Co7Hf4Ge6 (Im-3m) by PBEsol → a-axis length 7.737 Å, theoretical density 11.20 g cm⁻³, mean NN distance 2.478 Å, minimum distance from Ge to its nearest neighbors 2.394 Å, longest Ge bond length in the first coordination shell 2.457 Å
CrMo4Zr3N8 (P3m1), -1.6% [0001] uniaxial strain by PBEsol (remark: doubtful) → a-axis length 2.925 Å, length of lattice vector c 22.29 Å, theoretical density 8.263 g cm⁻³, mean NN distance 2.165 Å, minimum distance from Mo to its nearest neighbors 2.156 Å, longest Mo bond length in the first coordination shell 2.184 Å
ordered Mg0.25Cd0.5Zn0.25O (Pm), +2% [001] uniaxial strain by PBEsol → a-axis length 5.179 Å, lattice constant b 3.397 Å, length of lattice vector c 6.253 Å, theoretical density 5.713 g cm⁻³, mean NN distance 2.028 Å, minimum distance from Mg to its nearest neighbors 1.967 Å
ordered Y2Mg0.5Zn0.5Se4 (F-43m), at 2 GPa by PBE → a-axis length 11.47 Å, theoretical density 4.739 g cm⁻³, mean NN distance 2.617 Å, minimum distance from Mg to its nearest neighbors 2.561 Å, longest Mg bond length in the first coordination shell 2.561 Å, dilatation ΔV/V -3.426 %
Zn4ZrSrSb4 (P2/m) by PBEsol → a-axis length 6.959 Å, lattice constant b 4.488 Å, theoretical density 6.370 g cm⁻³, mean NN distance 2.736 Å, lattice angle β of the conventional cell 90.86 °, minimum distance from Sb to its nearest neighbors 2.622 Å
Al2AgCuSc4 (P4/mmm), (001) in-plane biaxial strain of +1% by LDA → a-axis length 4.711 Å, length of lattice vector c 6.570 Å, theoretical density 4.614 g cm⁻³, mean NN distance 2.856 Å, minimum distance from Ag to its nearest neighbors 2.904 Å, longest Ag bond length in the first coordination shell 2.904 Å
ordered IrAuGa1.5Al1.5 (Pm) by LDA → a-axis length 5.182 Å, lattice constant b 4.229 Å, length of lattice vector c 7.349 Å, theoretical density 11.02 g cm⁻³, mean NN distance 2.509 Å, lattice angle β of the conventional cell 91.60 °
TaScB2 (Pmn21), +0.75% [010] uniaxial strain by PBEsol → a-axis length 3.132 Å, lattice constant b 6.479 Å, length of lattice vector c 4.695 Å, theoretical density 8.629 g cm⁻³, mean NN distance 2.142 Å, minimum distance from Ta to its nearest neighbors 2.386 Å
Mg4HfSnO8 (P2/m) by PBEsol → a-axis length 5.156 Å, lattice constant b 3.079 Å, length of lattice vector c 9.860 Å, theoretical density 5.542 g cm⁻³, mean NN distance 2.035 Å, lattice angle β of the conventional cell 90.46 °
Sr4Ni6TeO16 (Fmm2) by PBE+U → a-axis length 13.86 Å, lattice constant b 13.87 Å, length of lattice vector c 9.829 Å
ordered Nb0.5Ta0.5Si (Pmm2), -1% [001] uniaxial strain by PBEsol → a-axis length 3.248 Å, lattice constant b 3.986 Å, length of lattice vector c 4.809 Å, theoretical density 8.803 g cm⁻³, mean NN distance 2.646 Å, minimum distance from Ta to its nearest neighbors 2.645 Å
millerite (NiS) by PBEsol → a-axis length 9.414 Å, length of lattice vector c 3.093 Å, theoretical density 5.713 g cm⁻³, mean NN distance 2.212 Å, minimum distance from Ni to its nearest neighbors 2.212 Å, longest Ni bond length in the first coordination shell 2.489 Å; vs experiment: a = 9.612 Å (millerite), density 5.5 g/cm³ (millerite, given as specific gravity)
BiAgS2 (R-3m), starting from the R-3m structure by PBEsol → a-axis length 3.989 Å, length of lattice vector c 18.48 Å, theoretical density 7.450 g cm⁻³, mean NN distance 2.744 Å, shortest Bi–X distance (X any atom) 2.827 Å; vs experiment: a = 4.07, c = 19.06 Å (β, matildite); BiAgS2 (matildite, P-3m1): density 6.9 g/cm³
Au3K2 (Immm) by r2SCAN → a-axis length 4.905 Å, lattice constant b 5.498 Å, length of lattice vector c 10.04 Å, theoretical density 8.211 g cm⁻³, mean NN distance 2.992 Å, minimum distance from K to its nearest neighbors 3.364 Å; vs experiment: a = 4.875, b = 5.454, c = 10.004 Å (single crystal, 291 K, single-crystal X-ray diffraction, on the paper's own axes)
rhombohedral CrBr3, (0001) in-plane biaxial strain of -1.5% by rev-vdW-DF2 → a-axis length 6.227 Å, length of lattice vector c 18.35 Å, theoretical density 4.716 g cm⁻³, mean NN distance 2.493 Å, minimum distance from Cr to its nearest neighbors 2.493 Å, longest Cr bond length in the first coordination shell 2.495 Å; vs experiment: unstrained CrBr3 (hexagonal cell, R-3): a = 6.26, c = 18.2 Å; unstrained CrBr3 (hexagonal, R-3): density 4.68 g/cm³ (298 K)
LaIr3 (R-3m), at 4 GPa by r2SCAN → a-axis length 5.356 Å, length of lattice vector c 26.44 Å, theoretical density 16.28 g cm⁻³, mean NN distance 2.739 Å, minimum distance from La to its nearest neighbors 3.093 Å, longest La bond length in the first coordination shell 3.695 Å; vs experiment: LaIr3 (rhombohedral PuNi3 type, R-3m) at ambient pressure: a = 5.32, c = 26.34 Å (hexagonal setting, diffraction)